Simulation summary

Crystal & Space group & System & measured & Functional & Remark & Result \\
\hline
ordered MoS$_{1.5}$Se$_{0.5}$ & P$\bar{3}$m1, trigonal & neutral sulfur antisite on the selenium site (S$_{Se}$), 36-atom cell & MoS1.5Se0.5 (alloy, P63/mmc): optical gap = 1.79 eV (1 layer, photoluminescence) & GFN1-xTB (tight binding) & doubtful: it relaxed to a cell whose proportions differ from the given one's by over 8% & calculated widest gap near the Fermi level 0.738 eV; calculated gap between filled and empty levels 0.738 eV \\
ordered GeS$_{0.5}$Te$_{0.5}$ & Cm, monoclinic & - & - & GLLB-SC & - & calculated band gap 1.19 eV \\
In2SeS & Pm & sheet, 1 layer & - & PBE+D3(BJ) & - & ionization energy 6.17 eV \\
Heusler MnNi$_2$Sn & - & (110) surface, 4.2 Å film & - & PBEsol & - & calculated band gap 0.00 eV \\